Simulation summary

1. FeB4 (space group Pnnm), +1% uniaxial strain along [010]: r2SCAN meta-GGA unit cell dimension a 4.500 Å, unit-cell parameter b 5.306 Å, c 2.995 Å, calculated density 4.601 g/cc, ⟨d_NN⟩ 1.763 Å, min. Fe–1NN distance 1.994 Å; vs measured: FeB4 (orthorhombic Pnnm): a = 4.579, b = 5.298, c = 2.999 Å (single crystal X-ray diffraction, on the paper's own axes)
2. cubic Co4IrTa (space group F-43m, No. 216): r2SCAN meta-GGA DOS within ~0.2 eV of E_F 0.931 states/eV per atom, spin polarisation near the Fermi level -57.92 %, maximum atom-resolved spin moment 1.929 μ_B
3. KSrHgSb (space group P-43m): DD-r2SCANH calculated band gap 1.53 eV
4. trigonal C8Si5V3 (space group P3m1, No. 156): PET-OMat-S (machine-learned potential) bulk elastic modulus 196 GPa
5. monoclinic Hg2MgTe6Zn3 (space group C2, No. 5): PET-OMat-S (machine-learned potential) bulk elastic modulus 37 GPa
6. tetragonal HfMn2Ru2Ti2Zr (space group P-4m2, No. 115): DFT (PBEsol) lowest ω_opt(Γ) (< 0 if imaginary) 106.3 cm-1
7. tetragonal CrFeTa2 (space group P42/mmc, No. 131): MACE-MPA-0 (machine-learned potential) v_t (polycrystal) 2.810 km s⁻¹, Debye temperature derived from elastic moduli 383.4 K
8. tetragonal PdPtSi2 (space group P4/mmm, No. 123): RPA@r2SCAN (remark: doubtful: it includes the strain energy of another functional's geometry) ΔH_f -0.17 eV/atom
9. Hf4Mo (space group R-3m), on the lattice of Ta4Mo: HSE06 hybrid DFT elastic modulus C33 407.5 GPa, elastic modulus C44 71.13 GPa, ν_VRH 0.338, isotropic aggregate V_P 4.616 km s⁻¹, v_t (polycrystal) 2.281 km s⁻¹, Debye temperature derived from elastic moduli 293.9 K
10. orthorhombic GaO6Y3 (space group Cmc21, No. 36): DFT (PBEsol) calculated band gap 3.72 eV; vs measured: band gap = 5.49 eV (powder, UV-visible absorption)
11. trigonal PtSe4Ta (space group P-3m1, No. 164), P-3m1 order with 0% unlike pairs: HSE06+D3(BJ) calculated band gap 0.00 eV
12. monoclinic Al3GaN3Sb (space group Cm, No. 8): optB88-vdW calculated band gap 0.00 eV
13. tetragonal InNScY2 (space group P4/mmm, No. 123): HSE06 hybrid DFT DOS within ~0.2 eV of E_F 0.395 states/eV per atom
14. wolframite-type MgWO4 (space group P2/c), -0.5% uniaxial strain along [010]: HSE06 hybrid DFT average volume per atom 10.9 Å³ per atom; vs measured: unstrained MgWO4 (P2/c): volume = 10.98 Å³/atom (diffraction)
15. C2HgN2 (space group I-42d), at 6 GPa: rev-vdW-DF2 calculated direct band gap 4.188 eV
16. NbPtIn (space group P-62m): v2-sregTM DOS within ~0.2 eV of E_F 0.797 states/eV per atom
17. hexagonal Al2BeP2 (space group P63/mmc, No. 194): r2SCAN+D3(BJ) average volume per atom 16.7 Å³ per atom
18. Co6BGe2 (space group P-62m): PET-OMat-S (machine-learned potential) average volume per atom 10.8 Å³ per atom
19. orthorhombic HgSeSn2Te2 (space group Imm2, No. 44): r2SCAN meta-GGA DOS within ~0.2 eV of E_F 0.381 states/eV per atom
20. cubic AlH6LiRb2 (space group Fm-3m, No. 225): HSE12 calculated band gap 3.63 eV
21. tetragonal AsBrCa3Cl2 (space group P4/mmm, No. 123), on the lattice of Ca3PBrCl2: r2SCAN meta-GGA Hill shear modulus 29.11 GPa, aggregate Young's modulus Y (VRH) 72.10 GPa, elastic modulus C11 106.8 GPa, elastic modulus C12 12.99 GPa, elastic modulus C13 14.81 GPa
22. tetragonal CdSe5Sn4 (space group I4/mmm, No. 139): TPSS (remark: doubtful: it includes the strain energy of another functional's geometry) ΔH_f -0.49 eV/atom
23. BaZn2Si (space group R3m): r2SCAN meta-GGA calculated density 5.152 g/cc, ⟨d_NN⟩ 2.751 Å, unit cell dimension a 4.247 Å, c 18.33 Å, mean distance between the zinc site and the 6 closest atoms 2.630 Å
24. MnAl6 (space group Cmcm), +3.6% shear strain between [001] and [100]: HISS calculated band gap 0.00 eV; vs measured: unstrained MnAl6 (Cmcm): band gap = 0 eV (metallic, no gap)